We ran PBEsol on cubic CsCdCl3 in Pm-3m (+1.5% isotropic strain within the (001) plane) (remark: without LO-TO splitting) and found that its highest phonon wavenumber at q = 0 (without LO–TO splitting) is 247 1/cm.

When Ta3Mo5 in Amm2 is calculated with PBEsol (remark: without LO-TO splitting), the highest phonon wavenumber at q = 0 (without LO–TO splitting) is 254 1/cm.

We ran PET-OMat-S (machine-learned potential) on B4P3Sb in P3m1 (+0.5% uniaxial deformation along [1-100]) (remark: without LO-TO splitting) and found that its highest phonon wavenumber at q = 0 (without LO–TO splitting) is 758 1/cm.

When SrPt3Ga2 in P6/mmm is calculated with HSE06 (remark: without LO-TO splitting), the highest phonon wavenumber at q = 0 (without LO–TO splitting) is 239 1/cm.

We ran PET-OMat-S (machine-learned potential) on Au3Ag in Pmm2 (at 4.5 GPa) (remark: without LO-TO splitting) and found that its highest phonon wavenumber at q = 0 (without LO–TO splitting) is 158 1/cm.

We ran PBEsol on NbMoN in P4/nmm (+1% isotropic strain within the (001) plane) (remark: without LO-TO splitting) and found that its highest phonon wavenumber at q = 0 (without LO–TO splitting) is 598 1/cm.

Measurements on unstrained SnO2 (rutile, P42/mnm) find a highest zone-centre phonon of 779.5 cm⁻¹ (powder, 80 K, Raman spectroscopy). We ran HSE06 on SnO2 in Pbca (+0.5% isotropic strain within the (001) plane) (remark: without LO-TO splitting) and found that its highest phonon wavenumber at q = 0 (without LO–TO splitting) is 745 1/cm.

We ran rev-vdW-DF2 on Te2Se in R3m (-2.4% isotropic strain within the (0001) plane) (remark: without LO-TO splitting) and found that its highest phonon wavenumber at q = 0 (without LO–TO splitting) is 204 1/cm.

When Ti3AlC in Pm-3m (+1.5% uniaxial strain along [110]) is calculated with HSEsol (remark: without LO-TO splitting), the highest phonon wavenumber at q = 0 (without LO–TO splitting) is 741 1/cm.

We ran LDA on ZrIn2Ga in I4/mmm (remark: without LO-TO splitting) and found that its highest phonon wavenumber at q = 0 (without LO–TO splitting) is 197 1/cm.

We ran r2SCAN on BaPd2P4 in I4/mmm (remark: without LO-TO splitting) and found that its highest phonon wavenumber at q = 0 (without LO–TO splitting) is 483 1/cm.

We ran CHGNet 0.3.0+D3(BJ) (machine-learned potential) on Cs2SeI4 in I4/mmm (+1.2% isotropic strain within the (001) plane) (remark: without LO-TO splitting) and found that its highest phonon wavenumber at q = 0 (without LO–TO splitting) is 124 1/cm.

We ran PBEsol on NbCo4Al in F-43m (uniaxially strained by +1.5% along [001], zero transverse strain) (remark: without LO-TO splitting) and found that its highest phonon wavenumber at q = 0 (without LO–TO splitting) is 396 1/cm.

We ran r2SCAN on SnGe7Si4 in P1 (-1.6% isotropic strain within the (001) plane) (remark: without LO-TO splitting) and found that its highest phonon wavenumber at q = 0 (without LO–TO splitting) is 481 1/cm.

When CuAl2Se3I in Cm (P = 4 GPa) is calculated with r2SCAN (remark: without LO-TO splitting), the highest phonon wavenumber at q = 0 (without LO–TO splitting) is 409 1/cm.

Experimentally, unstrained WS2 (P63/mmc) has a highest zone-centre phonon of 438.3 cm⁻¹ (powder, 300 K, infrared reflectance). We ran HSE06+D3 on 2H-WS2 (strained +2.25% in shear between [0001] and [1-100]) (remark: without LO-TO splitting) and found that its highest phonon wavenumber at q = 0 (without LO–TO splitting) is 460 1/cm.

We ran PBEsol on Ba5Bi2OSe in P4/mmm (remark: without LO-TO splitting) and found that its highest phonon wavenumber at q = 0 (without LO–TO splitting) is 214 1/cm.

When TiCl3 in R-3 (P = 3 GPa) is calculated with r2SCAN+D3(BJ) (remark: without LO-TO splitting), the highest phonon wavenumber at q = 0 (without LO–TO splitting) is 381 1/cm.

When LaZr2Ga2 in I4/mmm is calculated with PET-OMat-S (machine-learned potential) (remark: without LO-TO splitting), the highest phonon wavenumber at q = 0 (without LO–TO splitting) is 210 1/cm.

When IrPt4 in I4/m (-1% uniaxial deformation along [110]) is calculated with PBEsol (remark: without LO-TO splitting), the highest phonon wavenumber at q = 0 (without LO–TO splitting) is 184 1/cm.

We ran PBEsol on Hf2Nb2CN2 in Imm2 (remark: without LO-TO splitting) and found that its highest phonon wavenumber at q = 0 (without LO–TO splitting) is 632 1/cm.

When In2Te5 in I4/m ((001)-plane biaxial strain: -4.5%, cell clamped out of plane) is calculated with HSE06 (remark: without LO-TO splitting), the highest phonon wavenumber at q = 0 (without LO–TO splitting) is 198 1/cm.

When HgCd4STe4 in R3m (+0.8% isotropic strain within the (0001) plane) is calculated with r2SCAN (remark: without LO-TO splitting), the highest phonon wavenumber at q = 0 (without LO–TO splitting) is 264 1/cm.

When Sn (diamond cubic (alpha-Sn), Fd-3m) is measured, the highest zone-centre phonon is 198 cm⁻¹ (film, 300 K, Raman spectroscopy). We ran PET-OMat-S (machine-learned potential) on gray tin (Sn) (-0.5% isotropic strain within the (110) plane) (remark: without LO-TO splitting) and found that its highest phonon wavenumber at q = 0 (without LO–TO splitting) is 180 1/cm.